Q: What does DFT (r2SCAN) give for GdAlO2 (space group P2_1/c)?
A: The formation energy is -3.01 eV/atom.

Q: What does r2SCAN+rVV10 give for La2CoTiS5 (space group Pnma)?
A: The formation energy is -1.89 eV/atom.

Q: What does DFT (r2SCAN) give for Na4B2O5 (space group C2/c)?
A: The formation energy is -2.26 eV/atom.

Q: What does DFT (r2SCAN) give for W4Ge3 (space group C2/m)?
A: The formation energy is 0.12 eV/atom.

Task: estimate the r2SCAN+U result for Ca3Co3Fe2O12 (space group Ia-3d).
Answer: formation energy -1.82 eV/atom

Task: estimate the hybrid DFT (HSE06) result for (NH4)2Rb3Al4TaF22 (space group P1).
Answer: formation energy -2.75 eV/atom

Task: estimate the r2SCAN+rVV10 result for TiRuTeO7 (space group P6_3mc).
Answer: formation energy -1.52 eV/atom

Task: estimate the DFT (r2SCAN) result for Sc8Ti10N21 (space group Cm).
Answer: formation energy -1.86 eV/atom

Q: What does DFT (r2SCAN) give for VPd5 (space group C2/m)?
A: The formation energy is -0.20 eV/atom.

Q: What does r2SCAN+U give for UTi2O6 (space group C2/m)?
A: The formation energy is -3.44 eV/atom.
In the lab, UTi2O6 (C2/m) shows a formation enthalpy of -2978 kJ/mol (for the composition U₀.₉₇Ti₂.₀₃O₆, at 298 K, by oxide melt solution calorimetry).

Q: What does DFT (r2SCAN) give for Ta2ON2 (space group Pnma)?
A: The formation energy is -1.79 eV/atom.

Task: estimate the r2SCAN+rVV10 result for CuRu2OI6 (space group C2/m).
Answer: formation energy -0.26 eV/atom